Computed values

compound  symmetry  system  method  remark  result  experimental value
trigonal CdSiNSb(11-20) surface  #156  t$_{film}$ = 9.8 Å  DFT (PBEsol)  -  IP 4.77 eV  -
TiSiO4  Pmn21  (100) surface, 8.5 Å film  DFT (PBE)  -  ⟨d$_{NN}$⟩ 1.738 Å; separation of the film's two opposite outermost atomic planes 7.517 Å; minimum distance between any two atoms 1.648 Å  -
BaSr2Ti3O9  P-3m1  neutral Ti vacancy (site 1 of 2), 30-atom cell  MS2  -  total spin magnetic moment of the cell 4 Bohr magnetons; maximum local spin moment 0.558 Bohr magnetons  -
Sc$_{2}$Te$_{3}$  -  two-dimensional crystal  DFT (PBE)  -  electron affinity χ 4.79 eV  -
trigonal Zn$_{3}$Cd$_{2}$MgO$_{6}$  #156  $\mathrm{Al_{Zn}}$ (site 2 of 3), 1 of 9 replaced  DFT-LDA  -  calculated highest occupied to lowest unoccupied eigenvalue gap 0.000 eV  -
tetragonal Ru$_{5}$NbTi$_{4}$(101) surface  #83  t$_{film}$ = 5.6 Å  r²SCAN+rVV10  -  electronic density of states near the Fermi level (within about 0.2 eV) 0.792 states/eV per atom  -
tetragonal KCsF$_{2}$  #123  -  DFT-LDA  -  volume per atom 21.4 Å³ per atom  -
orthorhombic Ga$_{3}$PAsSb(100) surface  #44  t$_{film}$ = 4.0 Å  DFT-LDA  -  IP 4.88 eV  -
MoN  P63/mmc  (10-10) surface, 4.9 Å film  DFT (PBEsol)  -  surface energy per unit area 2.20 J m⁻²  -
orthorhombic Cd$_{5}$S$_{4}$Se(100) surface  #44  t$_{film}$ = 4.2 Å  DFT (PBEsol)  -  surface energy per unit area 0.34 J m⁻²  -
anatase-type ZrO$_{2}$(110) surface  -  t$_{film}$ = 7.1 Å  HSE06 hybrid DFT  -  calculated lowest direct band-gap energy E$_{dir}$ 4.789 eV  bulk ZrO2 (monoclinic, P21/c): smallest direct gap = 5.3 eV (electron energy loss spectroscopy)
beta-ZrNI  -  -  r²SCAN+rVV10  -  m$_{e}$* 0.84 m₀  -
monoclinic VTiO$_{4}$(010) surface  #7  t$_{film}$ = 4.6 Å  DFT (PBE)  -  IP 5.00 eV  -
tetragonal BiPb(110) surface  #123  t$_{film}$ = 4.9 Å  DFT (PBEsol)  -  electronic density of states near the Fermi level (within about 0.2 eV) 0.463 states/eV per atom  -
orthorhombic Al$_{5}$CuW$_{2}$  #65  $\mathrm{Ni_{Cu}}$, +1.6% biaxial strain in the (110) plane, 1/4 doping  DFT (PBE)  -  substitution energy E$_{sub}$ 0.01 eV  -
tetragonal V$_{2}$Zr$_{2}$GeSi  #99  neutral $\mathrm{Ge_{Zr}}$ (5-fold site), 24-atom supercell, referenced to the pure elements  r²SCAN+rVV10  -  ΔE$_{f}$ 3.84 eV  -
monoclinic PtCoGeSi(100) surface  #4  t$_{film}$ = 9.6 Å  DFT (PBE)  -  electronic density of states near the Fermi level (within about 0.2 eV) 0.554 states/eV per atom  -
rhombohedral SnCdF$_{6}$  #148  neutral $\mathrm{Va_{Cd}}$, periodic cell with 32 atoms  DFT (PBE)  -  total spin magnetic moment of the cell 2.001 Bohr magnetons; maximum local spin moment 0.193 Bohr magnetons  -
Sn3PbSe4  Pm-3m  In substituting for Sn, 1 in 12  DFT-LDA  doubtful: it includes the strain energy of another functional's geometry  substitution energy E$_{sub}$ 0.17 eV  -
rock-salt InP(001) surface  #225  t$_{film}$ = 10.9 Å  DFT (PBEsol)  -  work function 4.67 eV  InP (zincblende, F-43m): work function = 4.65 eV (5e+15 carriers per cm³, 300 K, n-type, photoemission)
trigonal Ga$_{2}$NP  #156  $\mathrm{S_{N}}$, 1 of 9 replaced  DFT (PBE)  -  unit cell dimension a 3.621 Å; length of lattice vector c 5.908 Å; mean dopant-site bond length (CN = 4) 2.488 Å; relative change in volume per atom 3.975 %  -
Si3SnC2  P321  -  SevenNet-l3i5 (machine-learned potential)  -  B$_{0}$ 115 GPa  -
orthorhombic Hf$_{2}$Pb$_{4}$Sb$_{2}$O$_{13}$  #44  -  DFT (PBE)  doubtful: it includes the strain energy of another functional's geometry  heat of formation -1.93 eV per atom  -
orthorhombic HgSO$_{4}$  #31  two-dimensional crystal, 2 ML  r²SCAN+rVV10  -  electron affinity χ 4.95 eV  -